First-principles data

formula, space group, system, method, remark, result, experiment
bcc In(110) surface, -, 5.4 Å film, PBE, -, avg. NN distance r_NN 3.286 Å; distance between the top and bottom atomic planes of the slab 2.766 Å; minimum distance between any two atoms 3.286 Å, -
In₄Br₃Cl, No. 8, -, HSE06@PBE, -, calculated electronic band gap 1.53 eV, -
CsLiSO₄, No. 173, -, rSCAN, -, calculated maximum bandgap in the neighbourhood of the Fermi energy 5.901 eV; calculated HOMO-LUMO energy gap ΔE_HL 5.901 eV, -
ZnPt(001) surface, No. 198, 7.3 Å film, PBE, -, vacuum work function 4.89 eV, -
CdZnTe₂, No. 156, "neutral antisite Cd on the Zn sublattice (Cd(Zn)), 36-atom cell", r2SCAN, -, mean radial shift ⟨Δr⟩ of the defect's first neighbours (negative if inward) 0.144 Å; maximum atomic displacement in the host lattice 0.150 Å, -
Al₄P₂AsSb(010) surface, No. 8, 6.1 Å film, HSE06@PBE, "doubtful: the step to a band edge, which was taken from another method's bands, may not hold here", electron affinity 4.84 eV, -
Si₆CN₇, No. 1, close pair, PW91, -, calculated maximum bandgap in the neighbourhood of the Fermi energy 2.920 eV; calculated HOMO-LUMO energy gap ΔE_HL 0.725 eV, -
InAlAsSb, R3m, "(11-20) surface, 6.6 Å film", PBEsol, -, electron affinity 4.66 eV, -
Hg₂SSe(112̄0) surface, No. 156, 8.5 Å film, LDA, -, valence band maximum below the vacuum level 5.75 eV, -
alpha-BeCl₂, -, "Se substituting for Cl (Se(Cl)), 1 in 20", r2SCAN+D3(BJ), -, a-axis lattice constant 5.151 Å; b-axis length 9.848 Å; cell length c 5.213 Å; mean distance between the dopant and its 2 nearest neighbours 2.206 Å; atomic volume change ΔΩ/Ω_0 0.798 %, -
AuCuSn₂(010) surface, No. 58, 14.6 Å film, optB88-vdW, -, vacuum work function 4.54 eV, -
Zr₃PtS₄Te₄, No. 6, "Cl substituting for S (Cl(S)) (site 1 of 4), 1 in 8", MACE-MPA-0 (machine-learned potential), doubtful: it includes the strain energy of another functional's geometry, substitution energy E_sub -0.65 eV, -
GaAl₂PAs₂(010) surface, No. 44, 6.0 Å film, PBE+SOC, -, valence band maximum below the vacuum level 5.35 eV, -
WPb₂(0001) surface, No. 180, 7.6 Å film, PBE, -, vacuum work function 4.22 eV, -
SnSi₄C₅, No. 160, -, GLLB-SC, -, calculated maximum bandgap in the neighbourhood of the Fermi energy 2.014 eV; calculated HOMO-LUMO energy gap ΔE_HL 2.014 eV, -
ε-FeSi, P213, "(001) surface, 8.9 Å film", r2SCAN, doubtful: it includes the strain energy of another functional's geometry, E_surf 2.71 J/m^2, -
AuO2, I41/amd, "(001) surface, 7.1 Å film", PBEsol, -, avg. NN distance r_NN 2.086 Å; distance between the top and bottom atomic planes of the slab 5.718 Å; minimum distance between any two atoms 2.034 Å, -
Hf₄Se₃S₅, No. 8, "sheet, 3 layers", LDA, -, calculated electronic band gap 0.58 eV, -
Pt₂GeSi, No. 51, -, PBE, -, mean atomic volume 15.6 A^3/atom, -
Y₂HfGeO₇, No. 8, -, PBEsol, -, minimum distance between any two atoms 1.748 Å, -
Si₃CGe₂, No. 156, "neutral Si vacancy (V(Si)) (next to 1 C), 24-atom cell", LDA, -, density of states N(E) averaged over approximately E_F ± 0.4 eV 0.241 states/eV per atom, -
AgAl3, C2/m, "(100) surface, 14.3 Å film", PBE, -, vacuum work function 4.07 eV, -
Janus SnSSe, -, "sheet, 2 layers", LDA, doubtful, valence band maximum below the vacuum level 6.49 eV, -
InAl2P3, P3m1, "(11-20) surface, 4.0 Å film", PBE, doubtful: it includes the strain energy of another functional's geometry, E_surf 0.63 J/m^2, -
LaRu₂Si₂(101) surface, No. 139, 11.7 Å film, PBE, -, vacuum work function 4.55 eV, -
CaMgMn₃O₈, No. 8, -, revPBE, doubtful: it includes the strain energy of another functional's geometry, alloy formation enthalpy from the C2/m parent compounds Ca₂Mn₃O₈ and Mg₂Mn₃O₈ 14.28 meV per atom, -
Mg₃Sn(0001) surface, No. 194, 7.7 Å film, LDA, -, avg. NN distance r_NN 3.093 Å; distance between the top and bottom atomic planes of the slab 5.174 Å; minimum distance between any two atoms 3.088 Å, -
orthorhombic GeS, Pnma, "sheet, 1 layer", PBE, -, calculated smallest valence-to-conduction band gap at the same k-point 1.907 eV, "bulk GeS (Pnma): smallest direct gap = 1.6 eV (single crystal, room-temperature absorption)"
CsMnP(100) surface, No. 129, 5.7 Å film, PBEsol, -, avg. NN distance r_NN 2.624 Å; distance between the top and bottom atomic planes of the slab 5.119 Å; minimum distance between any two atoms 2.192 Å, -
SiGe, No. 15, "neutral Ge vacancy (V(Ge)), 32-atom cell, Ge-rich", r2SCAN, -, E_f 1.92 eV, -
pyrite-type PdSe₂(110) surface, -, 6.6 Å film, PBE, -, E_surf 0.49 J/m^2, -
Cs₂O, No. 166, "neutral O vacancy (V(O)), 36-atom cell", r2SCAN, -, calculated maximum bandgap in the neighbourhood of the Fermi energy 0.619 eV; calculated HOMO-LUMO energy gap ΔE_HL 0.000 eV, undoped Cs2O (R-3m): band gap = 2.0 eV